DFT (LDA) run on Cu2ZrP2 in P-3m1, +1.6% biaxial strain in the (0001) plane finished: average volume per atom = 15.1 Å3/atom
rev-vdW-DF2 run on As1 I1 Pb2 in Amm2, at 1 GPa finished: average volume per atom = 31.8 Å3/atom
DFT-r2SCAN run on L12 Fe3Ga in Pm-3m finished: average volume per atom = 12.1 Å3/atom [lab value: volume = 12.45 Å³/atom (diffraction)]
DFT-PBE run on Ag1 S2 Sb1 in R3m finished: average volume per atom = 24.1 Å3/atom [lab value: Ag1 S2 Sb1 (C2/c): volume = 23.17 Å³/atom (diffraction)]
PBE+U run on Cr2 Ge2 Mn1 O6 in Pnnm finished: average volume per atom = 12.8 Å3/atom
DFT-r2SCAN run on Au2 In3 Pd1 in Cmmm, -2% biaxial strain in the (100) plane finished: average volume per atom = 21.3 Å3/atom
DFT-PBEsol run on rutile TaO2 in P42/mnm finished: average volume per atom = 11.7 Å3/atom [lab value: TaO2 (I41/a): volume = 11.31 Å³/atom (diffraction)]
PBEsol+SOC run on alpha-LiH2N in I-4 finished: average volume per atom = 7.7 Å3/atom [lab value: volume = 8.13 Å³/atom (diffraction)]
vdW-DF-cx run on Al1 B1 N2 in Amm2, at 1 GPa finished: average volume per atom = 10.0 Å3/atom
DFT-PBEsol run on Lu2 O7 Si2 in Fd-3m, -0.5% uniaxial strain along [110] finished: average volume per atom = 9.8 Å3/atom [lab value: unstrained Lu2 O7 Si2 (C2/m): volume = 12.51 Å³/atom (293 K, diffraction)]
DFT-PBE run on Ge1 Sn1 in I-4m2 finished: average volume per atom = 23.7 Å3/atom
DFT-PBEsol run on CaTaFe4 in F-43m, +3% biaxial strain in the (001) plane finished: average volume per atom = 13.9 Å3/atom
DFT-PBEsol run on Ba2LaCu2VO8 in P4/mmm finished: average volume per atom = 12.6 Å3/atom
DFT-PBEsol run on Eu1 Li2 in Fd-3m finished: average volume per atom = 26.6 Å3/atom
vdW-DF-C09 run on Co1 Ni3 Si8 in C2/m finished: average volume per atom = 13.1 Å3/atom
PET-OMat-S (machine-learned potential) run on A15 Cr₃Si finished: average volume per atom = 11.5 Å3/atom [lab value: volume = 11.81 Å³/atom (diffraction)]